- kyanite (Al2SiO5), V_Si^× center (site 2 of 2), 32-atom simulation cell: HSE06@PBE calculated maximum gap around the Fermi energy 4.096 eV, calculated E_gap (HOMO-LUMO) 1.592 eV, net spin magnetisation per cell 4 μB, highest spin moment of any atom 0.527 μB [observed: undoped Al2SiO5 (kyanite, P-1): band gap 9.4 eV (300 K, normal-incidence specular reflectance)]
- InGaAl2N4 (space group P2221, orthorhombic), Ga_Al^× center (site 2 of 2), 32-atom simulation cell: HSE06@PBE calculated maximum gap around the Fermi energy 2.887 eV, calculated E_gap (HOMO-LUMO) 2.887 eV
- spinel Si3N4, C_N center, dopant: C, 3.12%: HSE06 calculated maximum gap around the Fermi energy 3.334 eV, calculated E_gap (HOMO-LUMO) 0.000 eV, net spin magnetisation per cell 1 μB, highest spin moment of any atom 0.289 μB [observed: undoped Si3N4 (Fd-3m): band gap 5.05 eV]
- Ca3AsSb (space group Pmm2, orthorhombic), La_Ca center (6-fold site), doped with 8.33% lanthanum, biaxially strained by -1% in the ordered crystal's own (001) plane: HSE06 calculated maximum gap around the Fermi energy 0.658 eV, calculated E_gap (HOMO-LUMO) 0.000 eV, net spin magnetisation per cell 1 μB, highest spin moment of any atom 0.057 μB